Calculated properties

Nb4AlC3 MAX phase | r²SCANh | isotropic shear modulus 159 GPa | isotropic Young's modulus 388 GPa | isotropic Poisson's ratio 0.223 | elastic constant C11 456 GPa | elastic constant C12 132 GPa | elastic constant C13 141 GPa; vs experiment: shear modulus = 127 GPa (413 MAX phase), Young's modulus = 306 GPa (413 MAX phase), Poisson's ratio = 0.2 (413 MAX phase)
carlinite (dithallium sulfide) | r²SCAN | cohesive energy 2.81 eV per atom; vs experiment: Tl2S (R-3): cohesive energy = 2.52 eV per atom (heats of formation)
cobalt triantimonide skutterudite | r²SCAN, corrected for spin-orbit coupling | formation energy -0.14 eV per atom; vs experiment: formation enthalpy = -67 kJ/mol (skutterudite)
CeCu2Si2 (space group I4/mmm, tetragonal) | r²SCAN+D3 | formation energy -0.61 eV per atom
wurtzite indium mononitride (space group P6_3mc, hexagonal) | revTPSS | bulk modulus 131 GPa; vs experiment: bulk modulus = 126 GPa (powder)
calcium metaniobate (space group Pbcn, orthorhombic), r2SCAN-optimized structure | G₀W₀@PBE | computed least direct gap 5.78 eV
zircon-type neodymium orthovanadate | r²SCANh (remark: without LO-TO splitting) | highest zone-center phonon 918 cm⁻¹; vs experiment: highest zone-centre phonon = 871 cm⁻¹ (Raman)
GaNb4S8 (space group F-43m, cubic) | r²SCAN+D3 | volume 19.1 Å³ per atom; vs experiment: volume = 19.14 Å³/atom (293 K, diffraction)